Calculated properties

CrNb₃V₂ (Cmmm), +2.4% biaxial strain in the (001) plane; HSE (remark: without LO-TO splitting); highest-frequency Γ mode without LO–TO splitting: 275 cm^-1
AuNbTiZr (P4mm); PBEsol+DMFT; largest long-lived d-shell local moment in the paramagnetic state: 0.188 μB; maximum instantaneous local moment of a d shell: 1.761 μB; quasi-particle mass in units of the bare band mass: 1.121
Fr2SbIBr4 (I4mm); GGA-PBEsol; min. optical phonon freq. at Γ (imag. as negative): 23.23 cm^-1; average high-frequency dielectric constant: 3.674; directionally averaged long-wavelength refractive index: 1.917; Δn (ne − no): -0.124
Al₃Rh₄Ti (P4/mmm); HSEsol; DOS within ~0.2 eV of EF: 0.334 states/eV per atom
MgO (Fm-3m); mTASK; computed band gap: 7.60 eV; vs experiment: band gap = 7.5 eV (rocksalt, direct)
L10 iron platinum, at 12 GPa; WC; magnetic moment: 1.59 Bohr magnetons per atom; vs experiment: FePt (P4/mmm) at ambient pressure: net moment = 1.7 μB/atom
InMg₂Rh₃ (P4/mmm); PET-OMat-S (machine-learned potential); VRH shear modulus G: 63.64 GPa; E_VRH: 162.7 GPa; C11: 186.4 GPa; C12: 91.60 GPa; C13: 88.62 GPa; C33: 192.1 GPa
Li7TaO6 (R3), +2.4% uniaxial strain along [0001], other dimensions held; WC; strain energy: 2.715 meV atom⁻¹; uniaxial stress (tension positive): 3.784 GPa
zinc-blende magnesium telluride, +6.75% shear strain between [001] and [110]; r²SCAN; average distance from each atom to its closest neighbor: 2.780 angstrom; shortest center-to-vertex distance in the Te coordination polyhedron: 2.780 angstrom; distance from Te to its farthest first-shell neighbor: 2.826 angstrom
PdPtNi2GeSi (P4mm); GGA-PBEsol; C33: 358.1 GPa; C44: 62.82 GPa; polycrystalline Poisson's ratio ν (Hill average): 0.357; longitudinal wave velocity of the polycrystalline aggregate: 5.170 km/s; speed of sound (shear waves, polycrystal): 2.440 km/s; ΘD (elastic): 348.6 K
galena (lead sulphide) (Fm-3m); r2SCAN+rVV10; a-axis length: 5.941 angstrom; theoretical density: 7.577 g/cm³; average distance from each atom to its closest neighbor: 2.971 angstrom; shortest center-to-vertex distance in the S coordination polyhedron: 2.971 angstrom; distance from S to its farthest first-shell neighbor: 2.971 angstrom; vs experiment: a = 5.94 Å (295 K, synchrotron X-ray powder diffraction), density = 7.5 g/cm³ (300 K)
Fe4Pt5 (I4/mmm); WC; magnetic moment: 1.41 Bohr magnetons per atom
Al₃AsP₂ (P-4m2); SCAN; computed direct band gap: 1.742 eV
Mn2OSe (I-42d); HSE (remark: not the ground state); formation enthalpy: -1.38 eV per atom
Rh₇V (Fm-3m); DFT-LDA; DOS within ~0.2 eV of EF: 0.919 states/eV per atom
scheelite-type hafnium germanate, +2.4% biaxial strain in the (001) plane; GGA-PBEsol; strain energy: 17.07 meV atom⁻¹; mean biaxial stress (tension positive): 10.73 GPa
Sr3Au2Mg2P4 (P-3m1), on the lattice of Sr3Ag2Mg2P4; r²SCAN (remark: without LO-TO splitting); highest-frequency Γ mode without LO–TO splitting: 345 cm^-1
HgNa₄P₂ (R-3m); r²SCAN; formation enthalpy: -0.47 eV per atom
ordered Cd₀.₇₅Zn₀.₂₅Te (Amm2), -1.5% uniaxial strain along [100]; PET-OMat-S+D3(BJ) (machine-learned potential); min. optical phonon freq. at Γ (imag. as negative): 17.44 cm^-1
CCu₂ (Fm-3m); HSE; min. optical phonon freq. at Γ (imag. as negative): 206.3 cm^-1
GaAl6P4As3 (R3m); r2SCANh; computed direct band gap: 2.580 eV
Ge₂S₂Se (Cc); GGA-PBEsol; speed of sound (shear waves, polycrystal): 1.293 km/s; ΘD (elastic): 137.9 K
ordered SrSe₀.₅Te₀.₅ (R-3m); GGA-PBEsol; cell volume per atom: 32.8 Å³ per atom
AsPZn (C2); HSE; computed band gap: 1.25 eV
In₃N₇Sc₄ (Immm); PET-OMat-S+D3(BJ) (machine-learned potential); compression modulus: 185 GPa
NiTaZn (P6₃/mmc); HSE; cell volume per atom: 14.0 Å³ per atom
IrRhW₂ (Pmm2); r²SCAN; a-axis length: 2.757 angstrom; b-axis length: 4.444 angstrom; cell length c: 4.817 angstrom; theoretical density: 18.65 g/cm³; average distance from each atom to its closest neighbor: 2.714 angstrom
PtTe₅ (P2/m); HSEsol; computed band gap: 0.00 eV
Cu₂Sc₃Zn (P4/mmm); r²SCAN; DOS within ~0.2 eV of EF: 0.625 states/eV per atom
In2Ga2AlAs5 (I-4m2), +0.8% biaxial strain in the (001) plane; HSE; a-axis length: 4.163 angstrom; cell length c: 29.13 angstrom; theoretical density: 5.069 g/cm³; average distance from each atom to its closest neighbor: 2.514 angstrom; shortest center-to-vertex distance in the Ga coordination polyhedron: 2.490 angstrom; distance from Ga to its farthest first-shell neighbor: 2.496 angstrom
ilmenite-type zinc metastannate; HISS; cell volume per atom: 11.2 Å³ per atom
Ga₃O₈ScZn₂ (R-3m), on the lattice of Zn2Ga3AlO8; GGA-PBEsol (remark: without LO-TO splitting); highest-frequency Γ mode without LO–TO splitting: 718 cm^-1